r2SCAN+D3 predicts that C15 Laves phase Ir2Ce has a magnetic moment of 0.11 μB/atom.

RPBE gives monoclinic ZrO2 in No. 14 a C33 of 254 GPa, a C44 of 61.0 GPa and a C66 of 104 GPa.

HSEsol predicts that red bronze KMo3O9 in C2/m has a magnetic moment of 0.00 μB/atom.

optB86b-vdW predicts that rock-salt YbS in No. 225 has a shear modulus (isotropic average) of 54.6 GPa, an isotropic Young's modulus of 130 GPa, a polycrystalline Poisson's ratio ν of 0.186, a C11 of 187 GPa, a C12 of 9.8 GPa and a C13 of 9.8 GPa.

MS2 predicts that Nb3Br8 in R-3m has a formation enthalpy of -0.99 eV/atom.

GGA-PBE gives Al2ZnO4 spinel in No. 227 a volume per atom of 9.8 Å3/atom. In experiments on it, the volume is 9.44 Å³/atom (diffraction).

r2SCAN+rVV10 predicts that NiAs-type NiS has a bulk modulus B of 117 GPa. In the lab, it shows a bulk modulus of 156 GPa (NiAs type, isothermal, powder XRD).

r2SCAN+D4 gives γ-CuI a long-wavelength transverse optical (TO) phonon frequency of 136 cm⁻¹. In experiments on it, the zone-centre TO phonon is 16.5 meV, or 133 cm⁻¹.